Calculated properties

According to MACE-MPA-0 (machine-learned potential), SnPbHgO2Cl2 in Cm, no. 8 has a mean atomic volume of 23 Å3/atom.
At the PBEsol level, Ti3TaNb2W3Al3 in Cmm2, no. 35 shows a mean atomic volume of 16 Å3/atom.
According to GFN1-xTB (tight binding), B4P3N in Imm2, no. 44 (biaxial ε∥ = +3%, (010) plane) has a mean atomic volume of 15 Å3/atom.
According to MACE-MPA-0 (machine-learned potential), ZrTiPd in P4/nmm, no. 129 (biaxial ε∥ = +1.6%, (001) plane) has a mean atomic volume of 18 Å3/atom.
At the r2SCAN level, BaZnSi3 in I-4m2, no. 119 shows a mean atomic volume of 21 Å3/atom.
At the PBEsol+D3(BJ) level, chalcopyrite AgInSe2 in I-42d, no. 122 shows a mean atomic volume of 26 Å3/atom. In experiments on it, the volume is 27.27 Å³/atom (diffraction).
According to HSE06, Sn2SiC in P3m1, no. 156 has a mean atomic volume of 21 Å3/atom.
According to PET-OMat-S+D3(BJ) (machine-learned potential), Ba2AgP in R-3m, no. 166 has a mean atomic volume of 38 Å3/atom.